- c-Zr3N4 (I-43d): HSE volume 10.9 Å³ per atom; vs experiment: volume = 10.94 Å³/atom (diffraction)
- Ga16Al16As31N (Fmm2): r²SCANh volume 22.2 Å³ per atom
- Ba2InO3Cl (P4/nmm), (001) face: r²SCAN ionization energy 5.82 eV
- Hg4CdSe4S (I-4m2): r²SCAN+rVV10 bulk modulus 54 GPa